First-principles data

Formula; Symmetry; Case; Method; Remark; Result; expt.
Pt2ScSn; No. 123; -; HSE; without LO-TO splitting; maximum zone-center phonon frequency (no LO-TO splitting) 217 1/cm; -
Ag2GeTe4Zn; No. 82; -; revM11; -; calculated VBM–CBM gap 4.80 eV; -
Ta2NbPt; Fm-3m; -; LDA; without LO-TO splitting; maximum zone-center phonon frequency (no LO-TO splitting) 232 1/cm; -
rock-salt zirconium carbide; -; -; LAK; -; atomic volume 13.4 Å^3/atom; volume = 12.98 Å³/atom (298 K, diffraction)
S4Se2Ti3; No. 156; -; SOGGA11; -; D(E) averaged from about 0.2 eV below to about 0.2 eV above E_F 0.229 states/eV per atom; -
Ba6O3Se5Zr; No. 42; -; GGA-PBEsol; without LO-TO splitting; maximum zone-center phonon frequency (no LO-TO splitting) 603 1/cm; -
CdKSb; No. 194; -; r²SCANh; -; calculated smallest valence-to-conduction band gap at the same k-point 0.938 eV; -
CGeZr2; No. 160; -; HSE; -; elastic Debye temperature θ_D 493.0 K; -
Li2PtSb; No. 216; -; r²SCAN; -; formation energy from the elements -0.73 eV/atom; -
MgO2V; No. 12; +2% strain applied along the [100] axis; PBEsol+U; -; calculated VBM–CBM gap 1.50 eV; -
O8TaVZn3; No. 36; -; HSE; -; formation energy from the elements -2.11 eV/atom; -
L12 Fe3Ga; -; biaxial ε_∥ = +1%, (001) plane; HSE; without LO-TO splitting; maximum zone-center phonon frequency (no LO-TO splitting) 292 1/cm; -
LaNi4Zn2; No. 139; -; HSE12+SOC; -; calculated VBM–CBM gap 0.00 eV; -
BaIr2As2; I4/mmm; -; PET-MAD-S 1.6 (machine-learned potential); -; formation energy from the elements -0.76 eV/atom; -
GeN4Sc2Zn; No. 82; biaxial ε_∥ = +2.4%, (110) plane; r²SCAN; -; atomic volume 13.2 Å^3/atom; -
VMo3; Fm-3m; -; PET-OMat-S (machine-learned potential); without LO-TO splitting; maximum zone-center phonon frequency (no LO-TO splitting) 260 1/cm; -
Cu3PtTa2; No. 166; -; GGA-PBEsol; -; formation energy from the elements -0.08 eV/atom; -
ordered Al0.5In0.5SiS3; No. 8; -; rVV10; -; formation energy from the elements -0.73 eV/atom; -
Ga4N3P; No. 6; -; HSE; -; calculated VBM–CBM gap 0.48 eV; -
ordered Sn0.75Ge0.25S0.5Se1.5; No. 156; +1.6% biaxial (0001) strain at constant perpendicular cell length; LDA; doubtful: the gap is so narrow that the bands may be crossed or inverted; calculated VBM–CBM gap 0.10 eV; -
ordered SiTe1.5S0.5; No. 5; -; LDA; -; formation energy from the elements -0.16 eV/atom; -
CuMg2Zr; No. 123; -; HSE12; -; calculated VBM–CBM gap 0.00 eV; -
SrZrO3; R3c; -; HSE; -; calculated smallest valence-to-conduction band gap at the same k-point 5.362 eV; -
Ag3NbS2TeSe; Cm; +1% biaxial strain in the (001) plane; r²SCAN; -; calculated smallest valence-to-conduction band gap at the same k-point 1.915 eV; -
Au2Cs2Te4Th; No. 12; -; GGA-PBEsol; doubtful; "density ρ 7.014 g/cm³; unit-cell edge length a 19.06 Å; lattice parameter c 8.258 Å; lattice parameter β (conventional cell) 113.2 degrees; average distance from the Cs site to its 10 nearest neighbors 3.961 Å"; -
bismuth indate (BiInO3); No. 148; -; GGA-PBEsol; -; formation energy from the elements -1.39 eV/atom; -
Hf2N4Ti3; No. 164; -; r²SCAN+SOC; -; formation energy from the elements -1.74 eV/atom; -
antiperovskite AlNTi3; -; -; HISS; -; atomic volume 13.6 Å^3/atom; -
Co2HfZnZr; No. 44; +1.5% strain applied along the [010] axis; GGA-PBEsol; -; "D(E) averaged from about 0.2 eV below to about 0.2 eV above E_F 0.898 states/eV per atom; strain energy E_s 2.213 meV per atom; axial stress under uniaxial loading (tensile positive) 2.905 GPa"; -
GaPS2SeTe; No. 1; in the unit cell of AlPS2TeSe; B3LYP; -; calculated smallest valence-to-conduction band gap at the same k-point 2.971 eV; -
CdGaKTe3; No. 1; -; GGA-PBEsol; -; formation energy from the elements -0.45 eV/atom; -
cubic potassium tantalate; -; -; r²SCAN; -; "unit-cell edge length a 3.990 Å; density ρ 7.006 g/cm³; mean nearest-neighbour (NN) spacing 2.160 Å; mean K–neighbor distance (12 nearest neighbors) 2.821 Å"; a = 3.989 Å (single crystal), density = 7.013 g/cm³ (perovskite type, X-ray cell volume)